keithconnite (Pd$_{20}$Te$_7$), substitutional cobalt impurity at the palladium site (Co$_{\mathrm{Pd}}$) (site 1 of 4), 1 in 20 by r2SCAN -> lattice constant a 11.91 Å, lattice constant c 11.28 Å, mean dopant–neighbour distance over the 10 closest atoms 2.738 Å, relative change in mean atomic volume -0.543 %
HfTa2Si2 (P4/mbm) by r2SCAN -> lattice constant a 6.824 Å, lattice constant c 3.483 Å
Y$_3$BiO$_6$ (R$\bar{3}$) by HSE06 -> lattice constant a 9.663 Å, lattice constant c 11.46 Å
antiperovskite MgCo$_3$C, substitutional copper impurity at the magnesium site (Cu$_{\mathrm{Mg}}$), 25% Cu by PBEsol -> lattice constant a 3.715 Å, mean dopant–neighbour distance over the 12 closest atoms 2.590 Å, relative change in mean atomic volume -1.033 %
Zn$_3$In$_2$Ge$_3$N$_8$ (Cmm2) by r2SCAN -> lattice constant a 6.514 Å, b-axis lattice constant 6.595 Å, lattice constant c 9.376 Å
RbVBr$_3$, (10$\bar{1}$0) surface slab, about 13 Å thick by PBEsol -> lattice constant a 6.369 Å, b-axis lattice constant 7.302 Å, mean nearest-neighbor separation 2.779 Å, geometric thickness (center to center of the outermost atoms) 10.47 Å
WMoS$_2$Te$_2$ (P2$_1$/m), substitutional iodine impurity at the sulfur site (I$_{\mathrm{S}}$) (next to 3 W), 1 in 8 by r²SCAN+D3(BJ) -> lattice constant a 6.109 Å, b-axis lattice constant 3.330 Å, lattice constant c 14.09 Å, mean dopant–neighbour distance over the 3 closest atoms 2.838 Å, relative change in mean atomic volume 1.728 %
Ti4Zr2C5 (R-3m) by r2SCAN -> lattice constant a 3.464 Å, lattice constant c 40.51 Å
MgPb$_3$S$_3$Se (R3m) by r2SCAN -> lattice constant a 4.107 Å, lattice constant c 41.12 Å
Ca2NbPt3Ge4 (P-4m2) by r2SCAN -> lattice constant a 4.185 Å, lattice constant c 10.94 Å
Au2PrSi2 (I4/mmm) by PBEsol -> lattice constant a 4.249 Å, lattice constant c 10.25 Å, volumetric mass density 10.60 g/cm3, mean nearest-neighbor separation 2.591 Å, minimum atomic pair distance r$_{min}$ 2.320 Å [experiment: a = 4.303, c = 10.19 Å (diffraction)]
HfPtSi (Pnma), substitutional bismuth impurity at the silicon site (Bi$_{\mathrm{Si}}$), 1 in 8 by r2SCAN -> lattice constant a 6.636 Å, b-axis lattice constant 3.949 Å, lattice constant c 7.619 Å, mean dopant–neighbour distance over the 9 closest atoms 2.838 Å, relative change in mean atomic volume 3.978 %